Computed values

| Formula | Space group | Case | Functional | Remark | Bulk modulus [GPa] | experimental value |
|---|---|---|---|---|---|---|
| CrVBi₂ | P3̄m1 | - | PET-OMat-S (machine-learned potential) | - | 72 | - |
| SrZrCo₄Ge₄ | C2/m | - | SevenNet-l3i5 (machine-learned potential) | - | 122 | - |
| LaN (lanthanum nitride) | Fm3̄m | using the LaO cell parameters | AM05 | - | 172 | LaN (rocksalt (B1), Fm-3m): bulk modulus = 135 GPa (powder, 300 K, high-pressure XRD) |
| YHg | R3̄m | - | GGA-PBEsol | - | 62 | - |
| TiRuTe | F-43m | - | r²SCAN | - | 158 | - |
| wurtzite InP | P63mc | - | GFN1-xTB (tight binding) | - | 68 | InP (F-43m): bulk modulus = 71 GPa (from measured elastic constants) |
| diamond (carbon) | - | under 1.5 GPa | r²SCAN+rVV10 | - | 463 | C (diamond, Fd-3m) at ambient pressure: bulk modulus = 442 GPa (ultrasonic measurement) |
| SrMgCuAs₂ | P3m1 | - | MACE-MPA-0 (machine-learned potential) | - | 49 | - |
| bcc Fe | Im-3m | - | LDA | - | 254 | bulk modulus = 160 GPa (approximate) |
| L12 NbZn₃ | - | - | PET-OMAD-S (machine-learned potential) | - | 133 | - |
| InGaBSb3 | P3m1 | - | PET-OMAD-S (machine-learned potential) | - | 54 | - |
| B2 AuZn | Pm3̄m | - | rVV10 | - | 111 | bulk modulus = 138.4 GPa (single crystal, from measured elastic constants) |
| LiNbO3-type MgTiO3 | R3c | - | GGA-PBEsol | - | 171 | MgTiO3 (R-3): bulk modulus = 161 GPa (single crystal, high-pressure single-crystal X-ray diffraction) |
| ordered Mg₀.₇₅Zn₀.₂₅O | P4/mmm | - | PET-OMAD-S (machine-learned potential) | - | 172 | - |
| Hf₃ZrCN₃ | I4mm | - | MACE-MPA-0 (machine-learned potential) | - | 287 | - |
| GeSi7 | Pm | - | PET-OMat-S (machine-learned potential) | - | 82 | - |
| CdCuS₂ | R3m | - | PET-OMat-S (machine-learned potential) | - | 62 | - |
| BiRuO₃ | R3m | - | MACE-MPA-0 (machine-learned potential) | - | 117 | - |
| ordered Sn₀.₁₂₅Si₀.₈₇₅C | Cm | - | PET-OMat-S+D3(BJ) (machine-learned potential) | - | 202 | - |
| InGa2P3 | P3m1 | - | GFN1-xTB (tight binding) | - | 71 | - |
| ordered SnS₁.₇₅Se₀.₂₅ | R3m | - | PET-OMat-S (machine-learned potential) | - | 37 | - |
| Mn₂NiAgAl₄ | Pmmm | - | PET-OMat-S (machine-learned potential) | - | 127 | - |
| Co2OS | P-6m2 | - | PET-OMat-S (machine-learned potential) | doubtful: the cell is unstable against strain in DFT | 92 | - |
| W2Mo2S7Se | P3m1 | - | GFN1-xTB (tight binding) | - | 58 | - |